Computed values

BiGaPt₂Hf₂ (110) surface [I4̄2d, no. 122], film thickness 4.5 Å
functional: DFT (LDA)
remark: doubtful: it includes the strain energy of another functional's geometry
surface energy σ: 1.7 J/m²

Y₂MgF₈ (001) surface [C2/m, no. 12], film thickness 8.6 Å
functional: hybrid DFT (HSE06)
E_vac − E_VBM: 9.5 eV

Au₃GaY₄ [Cm, no. 8]
functional: DFT-PBEsol
ΔHf: -0.8 eV per atom

Bi₄Au₂Rh [C2/m, no. 12], neutral V(Bi) (site 1 of 3), 28-atom simulation cell, with respect to the elemental phases
functional: MS-PBEl
remark: doubtful: it includes the strain energy of another functional's geometry
formation energy E_f: 1.7 eV

VSc₂C₂ [C2/c, no. 15]
functional: DFT-PBEsol
remark: without LO-TO splitting
highest phonon wavenumber at q = 0 (without LO–TO splitting): 694 cm-1

Ga₃Zr₅, (101) slab, film thickness ~7 Å
functional: DFT-PBEsol
near-Fermi-level density of states (DOS, window half-width ≈ 0.2 eV): 1.279 states/eV per atom

NiCo₂Rh (112̄0) surface [P3m1, no. 156], film thickness 7.7 Å
functional: SevenNet-0 (machine-learned potential)
surface energy σ: 2.1 J/m²

MoWTa₂P₄ [P6̄m2, no. 187], neutral V(P) (next to 3 Mo and 3 Ta), 32-atom simulation cell, with respect to the elemental phases
functional: DFT-PBEsol
formation energy E_f: 3.9 eV

Sn₂MnZr₃Hf₃ [P31m, no. 157], neutral Snᵢ, periodic cell with 27 atoms
functional: AM05
near-Fermi-level density of states (DOS, window half-width ≈ 0.4 eV): 0.772 states/eV per atom

Y₄CBiSb [Cmcm, no. 63]
functional: mBEEF
remark: doubtful: it includes the strain energy of another functional's geometry
ΔHf: -0.9 eV per atom

GaZn₂Ti₃ [Cmmm, no. 65]
functional: DFT-PBEsol
volume per atom: 15 A^3/atom

Sn₃AlCa₄ [C2/c, no. 15], Zr(Ca), sublattice concentration 1/16
functional: hybrid DFT (HSE06)
near-Fermi-level density of states (DOS, window half-width ≈ 0.4 eV): 0.244 states/eV per atom

InZn₃Ag₃ (0001) surface [P6₃/m, no. 176], film thickness 9.3 Å
functional: DFT (r2SCAN)
remark: doubtful
near-Fermi-level density of states (DOS, window half-width ≈ 0.2 eV): 0.365 states/eV per atom

W₃LuLaO₁₂ [Cc, no. 9]
functional: DFT-PBEsol
median photon energy of the optical transitions: 7.656 eV
energy relative to the composition-weighted average of La₂W₃O₁₂ and Lu₂W₃O₁₂ in their C2/c forms: 8.797 meV/atom

cinnabar-phase CdTe
functional: B1WC
computed widest gap in the density of states around EF: 0.796 eV
computed occupied-unoccupied gap: 0.796 eV
lab value: CdTe (F-43m): band gap = 1.47 eV (direct)

Hg2ZnTe3 [I-4m2]
functional: DFT-PBEsol
B0: 44 GPa

ScVAu4 [P4/mmm], (101) surface, 12.8 Å film
functional: DFT (r2SCAN)
net magnetic moment μ: 0.4 Bohr magnetons per atom

monoclinic ZrO₂ [P2₁/c, no. 14], Ga(Zr), sublattice concentration 1/8
functional: TM
remark: doubtful: it includes the strain energy of another functional's geometry
substitutional energy: 7.6 eV

Pb₂SeS [P4/nmm, no. 129], Ag(Pb) (next to 1 S and 5 Se), sublattice concentration 1/16
functional: hybrid DFT (HSE06)
computed widest gap in the density of states around EF: 0.494 eV
computed occupied-unoccupied gap: 0.000 eV
lab value: undoped PbS0.5Se0.5 (alloy, Fm-3m): band gap = 0.33 eV (300 K)

Zn₃Ti₉C₂N [P3̄m1, no. 164]
functional: SG4
near-Fermi-level density of states (DOS, window half-width ≈ 0.4 eV): 0.639 states/eV per atom

MnAl [Pm-3m]
functional: r2SCAN-L
near-Fermi-level density of states (DOS, window half-width ≈ 0.4 eV): 0.750 states/eV per atom
spin polarization near the Fermi level: -23.91 %
largest single-site spin moment (m_max): 2.963 μ_B
lab value: MnAl (τ, P4/mmm): ordered moment = 1.94 μB (for Mn)

Mg4AgIn5 [P4/mmm], (110) surface, 4.5 Å film
functional: DFT (r2SCAN)
surface energy σ: 0.6 J/m²

ZnCr₄V₅ (101) surface [P4/mmm, no. 123], film thickness 8.6 Å
functional: DFT-PBEsol
surface energy σ: 3.2 J/m²

Hf3Fe2Cu [P4/mmm], (110) surface, 10.9 Å film
functional: DFT-PBEsol
near-Fermi-level density of states (DOS, window half-width ≈ 0.2 eV): 0.753 states/eV per atom